Computed values

tetragonal intermetallic RuCuNi in I4mm | PET-OMat-S (machine-learned potential) | K_0 197 GPa
monoclinic ordered In0.5Ga0.5P0.75Sb0.25 in Pm | SevenNet-0 (machine-learned potential) | K_0 51 GPa
rock-salt GeC in Fm-3m | PET-MAD-S 1.6 (machine-learned potential) | K_0 148 GPa
monoclinic Pd3Co2NiSi3 (palladium cobalt nickel silicide) in Pm | SevenNet-l3i5 (machine-learned potential) | K_0 181 GPa
hexagonal PtNiSi (platinum nickel silicide) in P63/mmc | SevenNet-l3i5 (machine-learned potential) | K_0 235 GPa
tetragonal Li2VSe2 (lithium vanadium selenide) in P-4m2 | PET-OMat-S (machine-learned potential) | K_0 29 GPa
Cs2O6IBr in Cm | SevenNet-0 (machine-learned potential) | K_0 15 GPa
tetragonal Hf4NbN5 (hafnium niobium nitride) in I4/mmm | PET-MAD-S 1.6 (machine-learned potential) | K_0 232 GPa
tetragonal ordered AlP0.6As0.4 in I-4m2 | PBEsol+D3(BJ) | K_0 83 GPa
cubic SrF2 in Fm-3m | PBEsol+D3(BJ) | K_0 84 GPa; vs measured: bulk modulus = 69.9 GPa (300 K, from single-crystal elastic constants)
wurtzite CdTe in P63mc, started as wurtzite | r2SCAN | K_0 40 GPa; vs measured: CdTe (zincblende, F-43m): bulk modulus = 44.5 GPa
cubic perovskite PbSnO3 in Pm-3m | PET-OMat-S (machine-learned potential) | K_0 144 GPa
cubic intermetallic KInSn in F-43m | PBEsol | K_0 26 GPa
hcp Al in P63/mmc, initial structure: hcp | PBE+D3(BJ)-ATM | K_0 83 GPa; vs measured: Al (Fm-3m): bulk modulus = 70 GPa (typical value)
hexagonal LuH2Cl in P6/mmm | PBE | K_0 61 GPa
tetragonal BSb in I4/mmm | PBE | K_0 105 GPa
cubic VN | WC | K_0 339 GPa; vs measured: VN (Fm-3m): bulk modulus = 268 GPa (single crystal, film, Voigt-Reuss-Hill average of measured single-crystal elastic constants)
wurtzite InN in P63mc | rev-vdW-DF2 | K_0 124 GPa; vs measured: bulk modulus = 125 GPa (wurtzite, X-ray diffraction)
cubic ordered InSb0.25As0.75 in P-43m | PBEsol | K_0 53 GPa
monoclinic ordered HgS0.5Se0.5 in Cm | PET-OMAD-S (machine-learned potential) | K_0 53 GPa
PtNiCu in P3m1 | EAM (force field) | K_0 165 GPa
trigonal CrTiVN3 (chromium titanium vanadium nitride) in P-3m1 | PET-OMat-S (machine-learned potential) | K_0 251 GPa
Fe2CoNi in R3m | EAM (force field) | K_0 140 GPa
rock-salt CsI | LDA | K_0 14 GPa; vs measured: CsI (CsCl type, Pm-3m): bulk modulus = 12.5 GPa (300 K, adiabatic, from measured single-crystal constants, ultrasonic pulse)
trigonal Al3P2As in P3m1 | WC | K_0 82 GPa
trigonal GaAl5P3As3 in P3m1 | PET-OMat-S (machine-learned potential) | K_0 72 GPa
β-Co | PBEsol | K_0 238 GPa; vs measured: bulk modulus = 187 GPa (fcc)
AuPd4 in R-3m | EAM (force field) | K_0 185 GPa
Hf2TiMoSi4 in Pmmm | PBE | K_0 137 GPa
orthorhombic intermetallic Ir2NiCoAl4 in Cmmm | SevenNet-0 (machine-learned potential) | K_0 211 GPa
LaBiLu2O6 in P-3m1 | SevenNet-0 (machine-learned potential) | K_0 136 GPa
orthorhombic ordered Ba0.5Sr0.5HfO3 in Pmm2 | MACE-MPA-0 (machine-learned potential) | K_0 160 GPa